First-principles data

Task: estimate the r2SCAN result for Ti2Cu2WRu3 in P4mm, #99.
Answer: volume 13.9 Å3/atom

Q: What does HSE06 give for URh2Ge2 in Fmmm, #69?
A: The volume is 17.6 Å3/atom.

Task: estimate the PET-OMat-S+D3(BJ) (machine-learned potential) result for C6H11NO5 in P1.
Answer: volume 8.1 Å3/atom
Experiment gives it a volume of 8.15 Å³/atom (150 K, diffraction).

Q: What does PET-OMat-S+D3(BJ) (machine-learned potential) give for K2LiAg3V2O8 in P-4, #81 (+2% biaxial strain in the (001) plane)?
A: The volume is 14.8 Å3/atom.

Q: What does AM05 give for PbHg6Te7 in R3m, #160?
A: The volume is 36.8 Å3/atom.

Q: What does r2SCAN give for RuIn3 in P42/mnm, #136?
A: The volume is 22.6 Å3/atom.

Q: What does LDA give for Ta5V2 in R-3m, #166?
A: The volume is 16.0 Å3/atom.

Task: estimate the MEAM (force field) result for Mn2FeCo in Amm2, #38 (+0.5% biaxial strain in the (001) plane).
Answer: volume 11.9 Å3/atom

Q: What does r2SCAN give for WMoRuCo5 in Amm2, #38?
A: The volume is 11.7 Å3/atom.

Task: estimate the r²SCAN+rVV10 result for TiSn2S6 in P-31m.
Answer: volume 22.1 Å3/atom

Q: What does PBEsol give for Ag2HgGeTe4 in Pmn21, #31?
A: The volume is 31.2 Å3/atom.

Task: estimate the r2SCAN result for Na2Cd2AsP in P-4m2, #115.
Answer: volume 22.4 Å3/atom

Q: What does PBEsol give for Ag6AsPS6 in R3, #146?
A: The volume is 20.3 Å3/atom.

Task: estimate the PET-MAD-S 1.6 (machine-learned potential) result for PbAg2SnS4 in I222, #23 (started as I222 (form 1)).
Answer: volume 23.8 Å3/atom

Task: estimate the PBEsol result for LiNbIrAl in F-43m, #216.
Answer: volume 14.3 Å3/atom

Task: estimate the PBEsol result for Pb7Si4C3 in R3m, #160.
Answer: volume 23.7 Å3/atom

Task: estimate the LDA result for Sc4CoCu3 in P4/mmm (-3.6% biaxial strain in the (001) plane).
Answer: volume 15.0 Å3/atom

Q: What does PET-OMAD-S (machine-learned potential) give for Ca3PdGa3Ge2 in P-62m, #189 (+3% biaxial strain in the (0001) plane)?
A: The volume is 20.5 Å3/atom.

Task: estimate the r2SCAN result for TiAlCr2N4 in Pmm2, #25 (at 4.5 GPa).
Answer: volume 8.8 Å3/atom

Task: estimate the r2SCAN result for Ca3Mg2Cu2P4 in P-3m1, #164.
Answer: volume 19.7 Å3/atom

Task: estimate the r2SCAN result for BaCa2ZnSi2O8 in P-3m1.
Answer: volume 12.5 Å3/atom

Task: estimate the PBEsol result for pyrochlore Ca2Ta2O7 (+1% biaxial strain in the (001) plane).
Answer: volume 13.0 Å3/atom
As measured, unstrained Ca2Ta2O7 (Fd-3m) has a volume of 12.67 Å³/atom (diffraction).

Q: What does rev-vdW-DF2 give for HfSn4S7Se3 in P3m1, #156?
A: The volume is 23.7 Å3/atom.

Q: What does rVV10 give for Ni2BrCl3 in P-1, #2 (P-1 order with 43% unlike pairs) (remark: doubtful: it relaxed to a cell whose proportions differ from the given one's by over 8%)?
A: The volume is 21.8 Å3/atom.

Q: What does PBEsol give for Cd5HgS3TeSe2 in Cm, #8?
A: The volume is 27.5 Å3/atom.

Q: What does PBEsol give for CaTl2Bi2 in Cmcm?
A: The volume is 29.4 Å3/atom.

Q: What does rev-vdW-DF2 give for HfZrSeO5 in Pm, #6 (-0.5% uniaxial strain along [010])?
A: The volume is 13.4 Å3/atom.

Q: What does WC give for β-CuCNS in R3m (-1% biaxial strain in the (10-10) plane)?
A: The volume is 16.9 Å3/atom.
Experiment gives unstrained CuCNS (Pbca) a volume of 16.53 Å³/atom (diffraction).

Q: What does PBEsol give for IrIn4 in Im-3m, #229?
A: The volume is 23.8 Å3/atom.

Task: estimate the PBEsol result for BaLa2CuS5 in I4/mcm, #140.
Answer: volume 22.7 Å3/atom

Q: What does MS0 give for SrFe2Se6 in P-31m, #162 (at 1.5 GPa) (remark: doubtful)?
A: The volume is 22.9 Å3/atom.

Q: What does PBEsol give for Au6Cu2Zn in Fmmm, #69?
A: The volume is 15.4 Å3/atom.